According to r2SCAN, AgLaO2 (No. 166) (+2% uniaxial strain along [0001]) has a cell volume per atom of 20 A^3/atom.

At the PBEsol level, Pb2HfNbO6 (P4/mmm) shows a lattice parameter a of 4.071 Å, a cell parameter along the c axis of 8.158 Å, a density of 9.601 g/cm^3 and a mean nearest-neighbour distance of 2.194 Å.

At the MACE-MPA-0 (machine-learned potential) level, TiSi (titanium monosilicide) (No. 225) shows a cell volume per atom of 16 A^3/atom.

According to r2SCAN+D4, ordered InSe0.75S0.25 (No. 156) (-1% uniaxial strain along [1-100]) has a computed band gap Eg of 0.9 eV.

At the PET-OMAD-S (machine-learned potential) level, TaHfCN (No. 156) (P3m1 order with 62% unlike pairs) shows an energy per atom referenced to the P3m1-ordered phase with 25% unlike pairs of -3.993 meV/atom.

According to HSEsol, Cd2MgSe3 (No. 36) (on the lattice of MgCd2S3) has a computed smallest direct gap of 2.494 eV.

At the LDA level, Bi2Te3 (bismuth telluride) (No. 166) (-1.5% biaxial strain in the (0001) plane) (remark: doubtful: the gap is so narrow that the bands may be inverted) shows a hole effective mass (harmonic mean over directions) of 0.057 m₀. In experiments on unstrained Bi2Te3 (R-3m), the hole mass is 0.21 m_e (300 K).

According to PBEsol, AlGa6Sb7 (No. 44) (+1% biaxial strain in the (001) plane, other dimensions held) has an energy relative to the unstrained structure of 1.868 meV/atom and an average in-plane stress (σxx + σyy)/2 (tensile > 0) of 1.122 GPa.

According to PBE, L12 In3Y has a ν (Hill average) of 0.302, a polycrystalline longitudinal sound velocity of 3.533 km s⁻¹, a speed of sound (shear waves, polycrystal) of 1.883 km s⁻¹ and a Debye temperature from elastic constants of 213.7 K.

At the optB88-vdW level, C3Si (R3m) shows a computed band gap Eg of 2.0 eV.

According to rSCAN, CoTi (Pm-3m) (remark: doubtful) has a net magnetic moment μ of 0.5 μB per atom.

According to vdW-DF-cx, CrPC (No. 166) (at 2 GPa) has an average DOS within approximately ±0.2 eV of the Fermi level of 0.678 states/eV per atom.

According to LDA, Ge8S2Se5Te (No. 6) (+2% uniaxial strain along [100]) has a computed smallest direct gap of 0.723 eV.

At the PBE level, a free-standing 2D crystal of WSe2 (tungsten diselenide) (on the lattice of WS2) shows an electron affinity (EA) of 3.5 eV.

According to LDA (VWN), NaSbS2 (sodium antimony disulfide) (No. 166) has a computed band gap Eg of 0.9 eV. Measurements on NaSbS2 (C2/c) find an optical gap of 1.73 eV (at room temperature, by diffuse reflectance, on a powder).

According to r2SCAN, AlGaO3 (No. 160) has a density of 4.438 g/cm^3, a mean nearest-neighbour distance of 1.821 Å, a lattice parameter a of 5.237 Å, a cell parameter along the c axis of 6.839 Å and a ⟨dNN⟩ (Ga site, 3-fold coordination) of 1.872 Å.

According to PBE, FeLiH4 (No. 65) (remark: doubtful) has a b-axis lattice constant of 6.439 Å.

At the SCAN level, Co3Ni2Si10 (C2/m) (-1.5% uniaxial strain along [010]) shows an average DOS within approximately ±0.4 eV of the Fermi level of 0.204 states/eV per atom.

At the LDA level, α-quartz germania shows a minimum optical phonon frequency ω_min at the Γ point (imaginary modes negative) of 123.1 cm-1, a one-third of the trace of the high-frequency dielectric tensor of 3.239, a direction-averaged n(0) of 1.800 and a birefringence (ne − no) of 0.033. As measured, it has a refractive index of 1.735 (quartz) and a size of the birefringence of 0.04 (hexagonal). As measured, GeO2 (P42/mnm) has an electronic permittivity of 4.1 (in the basal plane).

According to HSE06@PBE, NaK5Se3 (No. 189) has a computed smallest direct gap of 1.980 eV.

According to PET-OMat-S (machine-learned potential), PtMn3 (No. 221) (remark: not the ground state) has a Hill-averaged shear modulus GH of 86.02 GPa, a Hill Young's modulus EH of 226.7 GPa, a stiffness matrix element C11 of 281.2 GPa, a stiffness matrix element C12 of 170.2 GPa, a stiffness matrix element C44 of 115.3 GPa and a ν (Hill average) of 0.318.

At the PBEsol level, FeCo4 (I4/mmm) (+2% uniaxial strain along [100]) shows a net magnetic moment μ of 1.8 μB per atom. Experiment gives unstrained Fe0.2Co0.8 (alloy) a saturation moment per atom of 1.95 μB.

At the LDA level, InAg (No. 123) (+3.6% biaxial strain in the (001) plane) shows a cell volume per atom of 20 A^3/atom.

According to optB88-vdW, NbP (I41md) (+3% uniaxial strain along [001], other dimensions held) has an energy relative to the unstrained structure of 11.29 meV/atom and a uniaxial stress (+ tensile, − compressive) of 7.124 GPa.